NaMgAs (P4/nmm)
functional: r2SCAN meta-GGA
V/N: 22.9 Å^3/atom
measured: volume = 23.18 Å³/atom (diffraction)

Li₂P₂S₆ (C2/m, no. 12)
functional: r2SCAN meta-GGA
V/N: 21.2 Å^3/atom
measured: volume = 20.67 Å³/atom (diffraction)

monoclinic YbNbO₄
functional: r2SCAN meta-GGA
V/N: 11.9 Å^3/atom

AgGaSe₂ (P4̄m2, no. 115)
functional: r²SCAN+rVV10
V/N: 24.4 Å^3/atom
measured: AgGaSe2 (I-42d): volume = 24.42 Å³/atom (diffraction)

GeSiSe3 (C2/m)
functional: r²SCAN+rVV10
V/N: 25.2 Å^3/atom

In₃AsP₂ (Cc, no. 9)
functional: r²SCAN+rVV10
V/N: 26.3 Å^3/atom

ThNI (P4/nmm, no. 129)
functional: r²SCAN+rVV10
V/N: 26.1 Å^3/atom

RbVCl₃ (P6₃/mmc, no. 194)
functional: r²SCAN+U+rVV10
V/N: 25.2 Å^3/atom
measured: volume = 25.77 Å³/atom (diffraction)

NaCaSiO₃(OH) (P2₁, no. 4)
functional: r2SCAN meta-GGA
V/N: 11.6 Å^3/atom
measured: volume = 11.62 Å³/atom (diffraction)

Rb₃Sn₂(SO₄)₂Cl₃ (C2/m, no. 12)
functional: r2SCAN meta-GGA
V/N: 21.4 Å^3/atom

HgZnSe₂ (Pna2₁, no. 33)
functional: r²SCAN+rVV10
V/N: 25.4 Å^3/atom

AgAsF6 (R-3)
functional: r2SCAN meta-GGA
V/N: 14.0 Å^3/atom